[r2SCAN] monoclinic SrCaN4 in No. 5, Lu replacing Sr, 1/4 substitution: DOS within ~0.4 eV of EF = 0.428 states/eV per atom
[RS-DDH] monoclinic Y2C3N6 in No. 12: calculated maximum bandgap in the neighbourhood of the Fermi energy = 4.193 eV, calculated energy of the lowest unoccupied state relative to the highest occupied state = 4.193 eV
[HSE12+SOC] tetragonal Rh2NiGa3(110) slab in No. 123, 8.5 Å thin film (remark: doubtful: it includes the strain energy of another functional's geometry): E_surf = 1.3 J/m^2
[PBEsol] orthorhombic Ba2Cu4SnGe3 in No. 21, Bi replacing Ge (4-fold site), 1/9 substitution: DOS within ~0.4 eV of EF = 0.506 states/eV per atom
[HSE12] trigonal Ti2MnTe6 in No. 164: maximum local spin moment = 4.090 Bohr magnetons
[HISS] Ba2SnBiO6 in Fm-3m, Zr substituting for Sn, 1 in 4: DOS within ~0.4 eV of EF = 0.150 states/eV per atom
[PBEsol] hexagonal In3BN4 in No. 186: bulk modulus = 170 GPa
[r2SCAN] cubic MnIr3(111) slab in No. 221, 6.5 Å thin film: E_surf = 2.3 J/m^2
[r2SCAN+SOC] cubic TiNb15 in No. 221, neutral Nb-site vacancy (site 1 of 4), supercell of 32 atoms, under titanium-rich conditions: formation energy E_f = 2.6 eV
[PBEsol] tetragonal NbNi(101) slab in No. 123, 13.2 Å thin film: E_surf = 2.4 J/m^2
[HSEsol] monoclinic MgBi2O4(010) slab in No. 12, 5.0 Å thin film: calculated smallest direct gap = 2.729 eV
[MACE-MPA-0 (machine-learned potential)] rhombohedral Y3ScRu6Ni2 in No. 160: isotropic aggregate VS = 2.344 km/s, Debye temperature derived from elastic moduli = 304.9 K
[PBEsol] monoclinic Cu2InAlO4 in No. 10, Cl replacing O (next to 1 Al, 1 Cu and 2 In), 1/16 substitution: substitutional energy = 4.0 eV
[r2SCAN0] cubic Ca4H3F5 in No. 215 (remark: doubtful: it includes the strain energy of another functional's geometry): formation energy referenced to the Fm-3m phases of CaF2 and CaH2 = 8.476 meV atom⁻¹
[optB88-vdW] monoclinic Ba4PtAg2(110) slab in No. 12, 4.5 Å thin film: DOS within ~0.2 eV of EF = 0.813 states/eV per atom
[HSE06] trigonal Ba2Ag6In in No. 164: calculated bandgap = 0.0 eV
[HISS] orthorhombic La2WN4(010) slab in No. 70, 5.3 Å thin film: valence band maximum below the vacuum level = 5.5 eV
[SevenNet-l3i5 (machine-learned potential)] CdHg3Zn2S6 in P3m1: c44 = 14.73 GPa, Poisson's ratio νH in the Hill approximation = 0.364
[r2SCAN] Y2TeSe in P63/mmc, (11-20) surface, 6.1 Å film: electron work function = 2.8 eV
[LDA] Fe7GaAl4 in P-3m1, (10-10) surface, 10.5 Å film: DOS within ~0.2 eV of EF = 0.886 states/eV per atom, spin polarisation near the Fermi level = -45.13 %, maximum local spin moment = 2.470 Bohr magnetons
[HISS] tetragonal Cd2SSe(110) slab in No. 141, 5.9 Å thin film: calculated bandgap = 0.0 eV
[r2SCAN] ScMnFe4 in F-43m, Al substituting for Fe, 1 in 16: unit-cell edge length a = 6.958 angstrom, average of the 6 shortest interatomic distances from the doping site = 2.509 angstrom, relative variation of the volume per atom = 0.291 %
[HISS] tetragonal In5P2As3(100) slab in No. 119, 4.2 Å thin film: calculated bandgap = 2.5 eV; vs experimental value: In5P2As3 (alloy, F-43m): band gap 0.79 eV (film, 77 K, photoluminescence)
[r2SCAN] cubic Cu7Zn in No. 225, neutral Cu-site vacancy (next to 12 Cu), cell size N_atoms = 32: mean outward relaxation of the nearest neighbours around the defect = -0.026 angstrom, displacement d_max of the most displaced host atom = 0.026 angstrom
[r2SCAN] trigonal Sc3AgAl3Ge2 in No. 157, neutral antisite Al on the Sc sublattice, vs. pure elements, 27 atoms/cell: formation energy E_f = 2.4 eV
[MACE-MPA-0 (machine-learned potential)] orthorhombic PdAg2 in No. 62: formation energy = 0.0 eV atom⁻¹
[PBEsol] Ag6SiSO8 in I41/amd: atomic volume = 13 A^3/atom; vs experimental value: volume 13.75 Å³/atom (diffraction)
[r2SCAN+D3(BJ)] orthorhombic NaCaVO4 in No. 63, Sn replacing vanadium, 1/4 substitution: net spin magnetization integrated over the cell = 1 Bohr magnetons, maximum local spin moment = 0.351 Bohr magnetons
[r2SCAN] tetragonal RbLi2F3(100) slab in No. 139, 3.8 Å thin film: E_surf = 0.5 J/m^2
[PBEsol] B2 AlY(110) slab, 7.6 Å thin film: electron work function = 3.7 eV
[PBEsol] Sc6Sn2O, (0001) thin film, about 10 Å thick, orientation given in the ordered crystal's axes, with aluminum in place of the outermost scandium: electron work function = 4.0 eV
[r2SCAN+SOC] orthorhombic Hf2ZrRhAu2Al3(010) slab in No. 38, 11.6 Å thin film: DOS within ~0.2 eV of EF = 0.494 states/eV per atom